PW91 predicts that the (010) face of β-AsLiSe₂ (thickness t = 13.5 Å) has an ionization potential of 5.2 eV.
optB86b-vdW predicts that a nanosheet of 3R-MoSSe (space group R3m, #160) (3-layer stack) (remark: doubtful) has an ionization potential of 4.1 eV.
PBE+D3 predicts that the (0001) face of GaInO₃ (space group R3̄, #148) (thickness t = 4.7 Å) has an ionization potential of 5.1 eV.
Experiment gives ZnS (phase not stated) an ionisation energy of 7.6 eV. PBE0@PBE gives the (101̄0) face of 2H-zinc monosulfide (thickness t = 6.6 Å) an ionization potential of 7.2 eV.
DFT-PBE gives the (11-20) surface of Li2TaNbO6 (space group R-3) (5.2 Å film) (remark: doubtful: the cells may differ in a second way, such as a distortion that only some of them made, so their differences needn't come from the stated change) an ionization potential of 6.7 eV.
DFT-PBEsol predicts that the (112̄0) face of AlInO₃ (space group R3c, #161) (thickness t = 5.2 Å) has an ionization potential of 6.5 eV.
DFT-PBE predicts that the (0001) face of boron subarsenide (B₆As) (thickness t = 7.9 Å) has an ionization potential of 5.5 eV.
PBE0@PBE gives a nanosheet of CdCl₂ (cadmium dichloride) (space group R3̄m, #166) (2-layer stack) an ionization potential of 9.3 eV.
HSE06@PBE predicts that the (010) face of GeO₆Te₂ (space group P2₁/c, #14) (thickness t = 10.3 Å) has an ionization potential of 7.9 eV.
SCAN gives a nanosheet of WS₃ (tungsten(VI) sulfide) (space group P4/ncc, #130) (3-layer stack) an ionization potential of 6.1 eV.
r2SCAN+rVV10 gives a nanosheet of MnPSe₃ (manganese selenophosphate) (space group R3̄, #148) (1L) (remark: not the ground state) an ionization potential of 5.1 eV.
B3LYP predicts that the (010) surface of monoclinic Cu2GeS3 (space group Cc) (11.3 Å film) has an ionization potential of 5.9 eV.
DFT (r2SCAN) predicts that the (112̄0) face of ordered Sc₀.₅Al₀.₅N (space group P3m1, #156) (thickness t = 5.0 Å) has an ionization potential of 4.4 eV.
DFT (LDA) predicts that a nanosheet of MoSTe (space group P3m1, #156) (2-layer stack) (remark: doubtful) has an ionization potential of 6.1 eV.
DFT (r2SCAN) gives the (100) surface of Mg4ZnO5 (space group C2/m) (8.6 Å film) an ionization potential of 4.5 eV.
r2SCAN+D3(BJ) gives a nanosheet of ordered SnTe₀.₂₅S₀.₇₅Se (space group P3m1, #156) (2-layer stack) (remark: doubtful) an ionization potential of 6.2 eV.
hybrid DFT (HSE06) gives a nanosheet of InS₂Se₂Ta (space group Pm, #6) (1L) (remark: doubtful) an ionization potential of 6.1 eV.
PBE+D3(BJ) gives a sheet of SnSSe (space group P3m1) (1 layer) (remark: doubtful) an ionization potential of 6.0 eV.
Experiment gives GaP (F-43m) an ionisation energy of 6.01 eV. HSE06@PBE predicts that the (101̄0) face of wurtzite gallium monophosphide (thickness t = 10.0 Å) has an ionization potential of 5.7 eV.
DFT (r2SCAN) gives the (001) face of B1 cadmium monoxide (thickness t = 4.7 Å) an ionization potential of 5.0 eV.
DFT (r2SCAN) predicts that the (112̄0) face of NaPSn (space group P6₃mc, #186) (thickness t = 3.9 Å) has an ionization potential of 3.9 eV.
As measured, SnSe (orthorhombic (GeS-type, Pnma)) has an ionisation energy of 4.92 eV ((100) face, XPS secondary cut-off). DFT (LDA) predicts that a nanosheet of alpha-stannous selenide (space group Pnma, #62) (2-layer stack) has an ionization potential of 4.6 eV.
revPBE+D3(BJ) predicts that a neutral Pb vacancy in a sheet of PbGeS3 (20-atom cell) (remark: doubtful) has an ionization potential of 6.2 eV.
DFT-PBE predicts that the (110) face of chalcopyrite copper aluminum selenide (thickness t = 4.0 Å) has an ionization potential of 5.8 eV.